Mg2FeH6 (space group Fm-3m) by r2SCAN -> volume 7.1 Å³ per atom [measured: volume = 7.38 Å³/atom (diffraction)]
monoclinic In₃Ga₄SbAs₆ (space group Cm) by SevenNet-l3i5 (machine-learned potential) -> volume 27.1 Å³ per atom
hexagonal yttrium hypocarbide (space group P6₃/mmc) by r2SCAN -> volume 23.3 Å³ per atom [measured: Y2C (R-3m): volume = 22.71 Å³/atom (diffraction)]
trigonal Ti₂MoC₂Si (space group P3m1) by r2SCAN+SOC -> volume 11.9 Å³ per atom
La2Cu2Sn (space group Cmmm) by r2SCAN -> volume 24.3 Å³ per atom
wurtzite GaAs (space group P63mc) by r2SCAN+rVV10 -> volume 22.5 Å³ per atom [measured: GaAs (F-43m): volume = 22.59 Å³/atom (diffraction)]
rhombohedral tellurium(VI) oxide (space group R3̄c), at 6 GPa by r2SCAN -> volume 10.9 Å³ per atom [measured: TeO3 (R-3c) at ambient pressure: volume = 11.27 Å³/atom (diffraction)]
orthorhombic aluminium tetraoxycarbide (space group Cmc2₁), -2% uniaxial strain along [010] by PBEsol -> volume 12.4 Å³ per atom [measured: unstrained Al4CO4 (Cmc21): volume = 12.46 Å³/atom (diffraction)]